First-principles data

Crystal	Space group	System	Theory	Remark	Volume [Å³ per atom]	experiment
In3AlSe6	R3	-1.5% biaxial strain in the (0001) plane	DFT-PBEsol	-	23.7	-
trigonal NaLaTe$_{2}$	P$\bar{3}$m1	-	DFT-PBEsol	-	34.1	-
rhombohedral BaSrNF	R3m	-	PET-MAD-S 1.6 (machine-learned potential)	-	20.8	-
hexagonal Ba$_{3}$NP	P6$_{3}$/mmc	-	DFT-HSE06	-	29.5	-
rhombohedral CsMgN$_{3}$O$_{6}$	R3	-	r²SCAN-L	-	13.4	-
chalcopyrite BeCN$_{2}$	-	-	DFT (LDA)	-	6.0	-
rhombohedral BaYbB$_{2}$O$_{6}$	R$\bar{3}$	-	SevenNet-0 (machine-learned potential)	-	15.1	-
trigonal ZnCd$_{2}$SeTe$_{2}$	P3m1	-	DFT-PBEsol	-	30.1	-
tetragonal ordered Cd$_{0.2}$Zn$_{0.8}$Se	I$\bar{4}$m2	-	DFT-r2SCAN	-	23.9	-
orthorhombic CoRh$_{2}$Ni$_{3}$Zn$_{6}$	Immm	-	DFT-r2SCAN	-	12.1	-
monoclinic ordered MgHf$_{0.5}$Zr$_{0.5}$N$_{2}$	P2/m	-	DFT-r2SCAN	-	11.3	-
monoclinic In$_{2}$BiSbS$_{2}$	Cm	-3% uniaxial strain along [010]	HSE06+D3(BJ)	-	27.3	-
monoclinic CdBiO$_{2}$Cl	P2$_{1}$/m	-	DFT-r2SCAN	-	19.0	volume = 18.65 Å³/atom (293 K, diffraction)
Cu3Au-type Mn$_{3}$Ge	-	+1.2% uniaxial strain along [001]	DFT-HSE06	doubtful	16.9	-
trigonal ordered Ta$_{1.5}$Nb$_{0.5}$HfC$_{3}$	P3m1	-	DFT-HSE06	-	11.4	-
PtCuAl	Imm2	-	r²SCAN+rVV10	-	13.4	-